{"compound": "PtTa", "space_group": "Cmcm", "system": "+3% equibiaxial strain in (010)", "method": "DFT-LDA", "lowest optical phonon at the zone centre (negative if imaginary) [cm⁻¹]": 72.90}
{"compound": "AlZr", "space_group": "Pnma", "observed": "AlZr (Cmcm): band gap 0 eV (metallic, no gap)", "method": "LDA (VWN)", "calculated band gap [eV]": 0.00}
{"compound": "SnGeSi", "space_group": "P3m1", "method": "HSE", "energy of formation [eV/atom]": 0.10}
{"compound": "MgRb₂SiS₄", "space_group": "I4̄2m", "method": "GGA-PBEsol", "hole mass (harmonic mean over directions) [m_e]": 1.606, "shear modulus (Hill average) [GPa]": 14.02, "Young's modulus (Hill average) [GPa]": 35.91, "elastic constant C11 [GPa]": 49.96, "elastic constant C12 [GPa]": 11.18}
{"compound": "Ti2HfSb", "space_group": "P4/mmm", "method": "r²SCAN", "density [g/cm³]": 8.573, "mean distance to the nearest neighbour [Å]": 2.909, "lattice constant a [Å]": 3.521, "lattice constant c [Å]": 6.186, "mean distance from the Hf site to its 10 nearest neighbours [Å]": 3.001}
{"compound": "tetragonal barium peroxide", "observed": "volume 16.33 Å³/atom (diffraction)", "method": "MACE-MPA-0+D3(BJ) (machine-learned potential)", "volume [Å³/atom]": 17.1}
{"compound": "Hf₄CN₃", "space_group": "Pmmm", "method": "r²SCAN", "phonon-limited resistivity at 300 K [μΩ cm]": 14.8}
{"compound": "Ba2Cd2Cu4ZnHg", "space_group": "C222", "method": "r²SCAN", "volume [Å³/atom]": 22.4}
{"compound": "Mg₇CaO₈", "space_group": "P3m1", "method": "evGW0@r2SCAN", "calculated smallest direct gap [eV]": 6.029}
{"compound": "Pb2CdO2I2", "space_group": "C2/m", "method": "rVV10", "transverse speed of sound in a polycrystal [km/s]": 1.457, "elastic Debye temperature [K]": 162.9}
{"compound": "PtPd", "space_group": "I41/amd", "method": "SOGGA", "volume [Å³/atom]": 14.5}
{"compound": "Ga2PN", "space_group": "P4/mmm", "system": "+1.2% biaxial strain in the (001) plane", "method": "LAK", "density of states within about 0.2 eV of the Fermi level [states/eV per atom]": 0.430, "mean Fermi velocity [10⁵ m/s]": 4.747, "energy relative to the unstrained cell [meV/atom]": 3.194, "mean in-plane stress, positive in tension [GPa]": 2.900}